DFT results

CdGeIn2O5 (P3m1, #156), on the lattice of CdGeGa2O5 by revM11 => computed band gap 6.43 eV
Ta2Nb2C5 (Cm, #8), -2.4% biaxial strain in the (001) plane by TM => computed band gap 0.00 eV
TiTe3 (P4/mmm, #123), +2% biaxial strain in the (110) plane by vdW-DF2 => density of states within about 0.2 eV of the Fermi level 0.768 states/eV per atom, mean Fermi velocity 5.184 10⁵ m/s, spin polarisation near the Fermi level 61.20 %, largest spin moment on one atom 1.959 μB
Sn4Ge5Si5 (R3m, #160), +2% biaxial strain in the (0001) plane by vdW-DF2 => volume 29.1 Å³/atom
S (Pnnm, #58), +2.4% biaxial strain in the (010) plane by evGW0@r²SCAN => computed band gap 3.93 eV; vs measured: unstrained S (orthorhombic, Fddd): band gap = 2.6 eV
Au2CuSbO4 (P1) by DFT-PBEsol => density of states within about 0.2 eV of the Fermi level 0.303 states/eV per atom
Cu2NiO2 (C2/c), spins parallel by DFT-PBEsol => largest spin moment on one atom 1.331 μB
CaCoNiSi2 (I-4m2) by DFT-r2SCAN => volume 14.9 Å³/atom
VCo2Sn (Fm-3m) by DFT-PBEsol => density of states within about 0.2 eV of the Fermi level 1.158 states/eV per atom, mean Fermi velocity 1.510 10⁵ m/s, spin polarisation near the Fermi level 50.39 %, shear modulus (Hill average) 71.95 GPa, Young's modulus (Hill average) 192.5 GPa, elastic constant C11 251.7 GPa
MnAl2Ga (P63/mmc), spins parallel by MGGAC => density of states within about 0.4 eV of the Fermi level 0.452 states/eV per atom, spin polarisation near the Fermi level -61.81 %, largest spin moment on one atom 2.266 μB
CaF2 (P4_2/mnm, #136) by DD-RSH-CAM => computed smallest direct gap 13.49 eV; vs measured: CaF2 (fluorite, Fm-3m): smallest direct gap = 11.7 eV (single crystal, Γ15-Γ1 interband transition, above exciton peak, reflection spectra)
Mg4Ta2O9 (P3c1, #158) by DFT-PBEsol => volume 10.8 Å³/atom; vs measured: Mg4Ta2O9 (P-3c1): volume = 10.82 Å³/atom (diffraction)